First-principles data

crystal, space group, case, method, remark, result, measured
W5GeSi4, P4/mmm, -, r2SCAN+rVV10+SOC, doubtful, average DOS within approximately ±0.2 eV of the Fermi level 0.823 states/eV per atom, -
intermetallic LaPdCuZn, No. 160, -3.6% equibiaxial strain in (11-20), PET-OMat-S (machine-learned potential), without LO-TO splitting, highest-frequency Γ mode without LO–TO splitting 215 cm-1, -
hafnium tin oxide (HfSnO4), No. 65, -0.75% equibiaxial strain in (100), GGA-PBEsol, -, E_strained − E_unstrained 2.471 meV atom⁻¹; mean in-plane stress (negative in compression) -4.114 GPa, -
ZrGaGe2, I4/mmm, -, GGA-PBEsol, -, average DOS within approximately ±0.2 eV of the Fermi level 0.545 states/eV per atom; ⟨vF⟩ 4.752 10⁵ m/s, -
Mn5Si, Cmmm, -, GGA-PBEsol, without LO-TO splitting, highest-frequency Γ mode without LO–TO splitting 389 cm-1, -
cubic perovskite BaSiO3, No. 221, -, B3PW91, -, volume per atom 11 Å3/atom, -
scandium gold oxide (ScAuO2), No. 166, -, r²SCAN, -, volume per atom 14 Å3/atom, -
Fr3TeS, No. 174, -, GGA-PBEsol, -, Debye temperature from elastic constants 94.20 K, -
francium scandium telluride (FrScTe2), No. 194, -, r²SCAN, -, effective mass of electrons 0.60 m0, -
gurimite (V2Ba3O8), -, -1.5% equibiaxial strain in (0001), GGA-PBEsol, -, volume per atom 15 Å3/atom, unstrained V2Ba3O8 (R-3m): volume 15.79 Å³/atom (diffraction)
intermetallic Au2AgSn, No. 6, -, MACE-MPA-0 (machine-learned potential), doubtful, enthalpy of formation -0.1 eV atom⁻¹, -
MoV3C4, Pmm2, -, PET-OMat-S (machine-learned potential), -, Hill-averaged shear modulus GH 45.23 GPa; Hill-averaged Young's modulus 126.4 GPa; Poisson's ratio (Voigt–Reuss–Hill average) 0.397; polycrystalline P-wave velocity 7.144 km/s; polycrystalline shear wave velocity 2.948 km/s; Debye temperature from elastic constants 435.8 K, -
Li2ZnI4, Cmmm, -, r²SCAN, -, mass per unit volume 4.622 g/cm³; ⟨dNN⟩ 2.901 Å; lattice parameter a 8.521 Å; unit cell dimension b 11.92 Å; lattice constant c 4.150 Å; average distance from the Zn site to its 6 nearest neighbors 2.873 Å, -
ruthenium boride (RuB2), No. 59, +0.5% equibiaxial strain in (100), GGA-PBEsol, -, wavenumber of the lowest-lying optical phonon at the Brillouin zone centre (negative if imaginary) 137.4 cm-1, -
sodium cesium niobium oxide (Na2CsNbO4), No. 121, "-3% (001) biaxial strain, out-of-plane dimension fixed", r²SCAN, -, total (electronic + ionic) dielectric constant 6, -
Mg2ZnAs2, P3m1, -0.75% biaxial strain in the (0001) plane, SCAN, -, theoretical minimum direct energy gap 1.175 eV, -